Calculated properties

DFT-LDA gives the (010) surface of Cd5HgO6 (C2/m) (slab thickness = 15.0 Å) (remark: doubtful: it includes the strain energy of another functional's geometry) a specific surface energy of 1.53 J/m2.

DD-r²SCANH predicts that GaS (R-3m) has a calculated widest band gap in the vicinity of the Fermi level of 2.558 eV and a calculated HOMO-LUMO energy gap ΔE_HL of 2.558 eV. Measurements on GaS (3-layer polytype, R-3m) find a band gap of 2.55 eV (film, room-temperature photoluminescence).